Task: estimate the WC result for Hf3ZrRh2 (P4/mmm) (on the lattice of Hf3TaRh2).
Answer: calculated band gap 0.00 eV

Task: estimate the DFT (PBEsol) result for CsRbOsO2F4 (Cm).
Answer: calculated band gap 1.18 eV

Q: What does r2SCAN meta-GGA give for body-centered tetragonal indium (biaxial ε∥ = +1.5%, (100) plane)?
A: The calculated band gap is 0.00 eV.
Experimentally, unstrained In (I4/mmm) has a band gap of 0 eV (a metal, no gap).

Task: estimate the DD-RSH-CAM result for SrSiF6 (R-3).
Answer: calculated band gap 14.93 eV

Q: What does HISS give for Ga6N2P3As (P3m1) ((0001)-plane biaxial strain: +3%, cell clamped out of plane)?
A: The calculated band gap is 0.00 eV.

Task: estimate the r²SCAN+SOC result for K2BaSnI6 (R3).
Answer: calculated band gap 2.97 eV

Q: What does GW (G0W0 from r²SCAN) give for zinc diarsenide (ZnAs2) (I4_122)?
A: The calculated band gap is 1.04 eV.
When ZnAs2 (monoclinic, P21/c) is measured, the band gap is 1.05 eV (exciton optical spectroscopy).

Task: estimate the HSEsol result for Zr4B2SnGe (P-6m2) (on the lattice of Nb4B2SnGe).
Answer: calculated band gap 0.00 eV